DFT results

Within PBEsol+SOC, Pt2In3 (P-3m1) is found to have a near-Fermi-level density of states (DOS, window half-width ≈ 0.4 eV) of 0.249 states/eV per atom. Pd5Al3 (Pbam) was studied in optB86b-vdW, where its near-Fermi-level density of states (DOS, window half-width ≈ 0.4 eV) equals 0.327 states/eV per atom. Within AM05, vanadium sesquioxide (V2O3) (C2/m, No. 12) is found to have a calculated bandgap of 0.0 eV. Experiment gives V2O3 (C2/c) a band gap of 0.6 eV (at an unstated temperature). an AlGa2Pd4Ca(10-10) slab (R-3m, No. 166) (6.2-Å-thick slab) was studied in r²SCAN, where its E_surf equals 1.3 J m-2. Within DFT-LDA, a neutral vacant S site (VS) (site 2 of 3) in Pt2Ti2S3Se5 (Pm, No. 6) (24-atom supercell, referenced to the pure elements) (remark: doubtful: it includes the strain energy of another functional's geometry) is found to have an energy of formation of 2.8 eV. The (010) surface of Ga3NAsSb (Cm) (7.6 Å film) was studied in HSE, where its calculated bandgap equals 1.7 eV. Within r²SCAN, a Pd2Ge3(100) slab (Pnma, No. 62) (8.4-Å-thick slab) is found to have an E_surf of 1.5 J m-2. Within GGA-PBEsol, Au4Ag (C2/m) is found to have a near-Fermi-level density of states (DOS, window half-width ≈ 0.4 eV) of 0.272 states/eV per atom. SnScSr (P4/nmm, No. 129) was studied in GGA-PBEsol, where its bulk modulus K equals 41 GPa. Within TM, BaBiO3 (P-1) is found to have a near-Fermi-level density of states (DOS, window half-width ≈ 0.4 eV) of 0.056 states/eV per atom. a CuNi8Co4(100) slab (C2/m, No. 12) (7.7-Å-thick slab) was studied in GGA-PBEsol, where its magnetic moment per atom equals 0.9 μB/atom. Within rVV10, a sheet of Ta2ZrHfSe8 (C2/m, No. 12) (thickness of 2 layers) is found to have a WF of 5.1 eV. Within r2SCAN-L, a PdLiH(110) slab (P4/mmm, No. 123) (15.6-Å-thick slab) is found to have a calculated bandgap of 0.0 eV. Y2ScAlO6 (R-3) was studied in evGW0@r2SCAN, where its calculated maximum gap around the Fermi energy equals 6.846 eV and its calculated electronic gap between occupied and empty levels equals 6.846 eV. strontium orthogermanate (Sr2GeO4) (P21/c, No. 14) was studied in DD-r2SCANH, where its calculated maximum gap around the Fermi energy equals 6.954 eV and its calculated electronic gap between occupied and empty levels equals 6.954 eV. The (100) surface of Pd8AgZn2 (C2/m) (19.6 Å film) was studied in optPBE-vdW (remark: doubtful: it includes the strain energy of another functional's geometry), where its E_surf equals 1.5 J m-2. Within r²SCAN, a Pt substitutional on Fe (PtFe) (site 1 of 3) in CoFe7 (I4/mmm, No. 139) (substituted fraction x = 1/28) is found to have a near-Fermi-level density of states (DOS, window half-width ≈ 0.4 eV) of 0.511 states/eV per atom, a spin polarisation in the vicinity of the Fermi level of -40.26 %, a net spin magnetisation per cell of 78.3 μB and a largest on-site spin moment of 2.795 μB. Within r²SCAN, a Fe substitutional on Co (FeCo) in CoRuTaTi (Pmmm, No. 47) (substituted fraction x = 1/8) is found to have a ΔE_sub of 0.4 eV. Ca2BaP2 (P-3m1, No. 164) was studied in B3LYP, where its calculated bandgap equals 2.7 eV. Ag substituting for Ta in Ta2GaC MAX phase (P63/mmc) (1 in 16) was studied in GGA-PBEsol, where its ΔE_sub equals 3.2 eV. Within r2SCAN+rVV10, a neutral vacant Y site (VY) in Al4NiY2Si2 (I4/mmm, No. 139) (36-atom host supercell) is found to have a near-Fermi-level density of states (DOS, window half-width ≈ 0.4 eV) of 0.305 states/eV per atom. A neutral vacant Pd site (VPd) in NiPdLaSb2 (P4/nmm, No. 129) (30-atom supercell, referenced to the pure elements) was studied in GGA-PBEsol, where its energy of formation equals 1.2 eV. Within DD-RSH-CAM, a Bi substitutional on S (BiS) (site 1 of 3) in Li2B2S5 (Cmcm, No. 63) (substituted fraction x = 1/30) is found to have a calculated maximum gap around the Fermi energy of 2.285 eV, a calculated electronic gap between occupied and empty levels of 2.285 eV, a net spin magnetisation per cell of 1 μB and a largest on-site spin moment of 0.173 μB. a ZnMg3Ca2(10-10) slab (P63/mmc, No. 194) (10.6-Å-thick slab) was studied in HSE, where its near-Fermi-level density of states (DOS, window half-width ≈ 0.2 eV) equals 0.678 states/eV per atom.